Simulation summary

vdW-DF3-opt2 predicts that Li6Rb5B11O22 (C2) has an atomic volume of 12.3 A^3/atom. Measurements on Li6Rb5B11O22 (C2) find a volume of 12.34 Å³/atom (153 K, diffraction).

PBE+D3 predicts that europium oxysulfate (C2/c) has a P-wave velocity of 5.05 km/s, a transverse sound velocity v_t of 2.55 km/s and a θ_Debye of 365 K. When Eu2O2(SO4) (C2/c) is measured, the Debye temperature is 360 K (powder, calorimetric, common value for Y, La and Eu compounds, +/-50 K, heat-pulse calorimetry).

revTPSS gives orthorhombic palladium diselenide (remark: without LO-TO splitting) a highest Γ-point phonon frequency of 256 1/cm. In experiments on it, the highest zone-centre phonon is 271.5 cm⁻¹ (orthorhombic puckered pentagonal layered, 300 K, Raman).

optB86b-vdW gives Ga3Sc5 (P63/mcm) a ΔE_f of -0.55 eV per atom. Experimentally, Ga3Sc5 (P63/mcm) has a formation enthalpy of -475.2 kJ/mol (powder, 298 K, direct synthesis calorimetry).

r²SCAN0 gives zinc-blende CdSe (F-43m) a calculated direct band gap of 2.40 eV. Measurements on it find a band gap of 1.7 eV (zincblende, 300 K).

PBE gives calcium magnesium silicide (Pnma) an a of 7.470 Å, a lattice constant b of 4.430 Å and a unit cell dimension c of 8.316 Å. In the lab, it shows a = 7.441, b = 4.41, c = 8.292 Å (100 K, diffraction, on the paper's own axes).

BLYP predicts that CsCl-type LuPd (Pm-3m) has an atomic volume of 21.3 A^3/atom. In the lab, LuPd (Pm-3m) shows a volume of 19.91 Å³/atom (diffraction).

PET-OMat (a learned potential that was trained on PBE), at its own relaxed structure and not DFT's gives NaI (Fm-3m) a ΔE_f of -1.28 eV per atom. Experimentally, it has a formation enthalpy of -287.8 kJ/mol (298 K).